First-principles data

r2SCAN+rVV10 run on Cs₂YUSe₄ (P2/m) finished: other spins edge below the valence band top = 2.16 eV, other spins edge above the conduction band bottom = 0.20 eV
r²SCAN run on BaCrO4 (Pnma) finished: bulk modulus = 55 GPa [experiment: bulk modulus = 53 GPa (high-pressure X-ray diffraction in methanol-ethanol)]
r²SCAN run on LaMnGe3 (Cmmm) finished: nearest neighbours (Mn–Ge) = 2.43 Å, nearest neighbours (La–Ge) = 3.27 Å
r2SCAN+U run on Mg6ZnCoO8 (P4/mmm) finished: gap slope with pressure = -9.1 meV/GPa, theoretical gap slope with log volume = 1.57 eV, log moment slope with log volume = 0.07, hydrostatic bulk modulus = 173 GPa
r²SCAN run on Mg14CdZnO16 (Pmmm) finished: hole mass (along a) = 0.49 m_e, hole mass (along b) = 0.52 m_e
r²SCAN run on NiPd₂Zn₅ (I4/mmm) finished: width of hyperbolic range = 0.00 eV, mean interband ε2 from 800 to 2500 nm = 21
r²SCAN run on ScTiAg₄Al₂ (P4/mmm) finished: colour CIELAB (L*) = 71, colour CIELAB (a*) = -1, colour CIELAB (b*) = 0.00, colour CIELAB (C*) = 1
r²SCAN run on Y2PdGe (P21/m) finished: volume = 23.0 Å³ per atom
r²SCAN run on YRhPtZn (F4̄3m) finished: colour CIELAB (L*) = 79, colour CIELAB (a*) = -1, colour CIELAB (b*) = 6, colour CIELAB (C*) = 6
r²SCAN run on NaTiO(PO4) (P21/c) finished: theoretical band gap = 3.61 eV
r²SCAN run on Zr₃RuAl₃Si₂ (P6̄2m) finished: net moment = 0.03 μB per atom
r²SCAN run on YNiRhIn (F-43m) finished: colour CIELAB (L*) = 75, colour CIELAB (a*) = 3, colour CIELAB (b*) = -3, colour CIELAB (C*) = 4
r²SCAN run on Sc₄Pt₂Ga₅ (P2/m) finished: plasma frequency = 3.92 eV, rms Fermi velocity = 4.68 ×10⁵ m/s, resistivity times mean free path = 16.2 ×10⁻¹⁶ Ω m², lowest plasma frequency = 2.71 eV, highest plasma frequency = 5.21 eV, resistivity times mean free path along best axis = 9.91 ×10⁻¹⁶ Ω m²
r²SCAN run on K₂H₂S (I4/mmm) finished: electron mass (in the ab plane) = 1.5 m_e, electron mass (along c) = 0.28 m_e
r2SCAN+U run on CeBr2Cl (P21/m) finished: magnetisation = 0.099 T
r²SCAN run on Li3Tl3PdO8 (R-3m) finished: nearest neighbours (Pd–O) = 2.01 Å, nearest neighbours (Li–O) = 2.22 Å, nearest neighbours (Tl–O) = 2.26 Å